Simulation summary

At the DFT (PBE) level, trigonal C6 Ge1 Si5 (space group P3m1) (ε_[11-20] = -1.5%, uniaxial) shows a harmonic mean of the directional hole effective masses of 0.592 mₑ. According to HSE06@PBE, CdSnO3 (space group Pnma) has a calculated lowest direct bandgap of 2.460 eV. In experiments on it, the band gap is 3.0 eV (powder).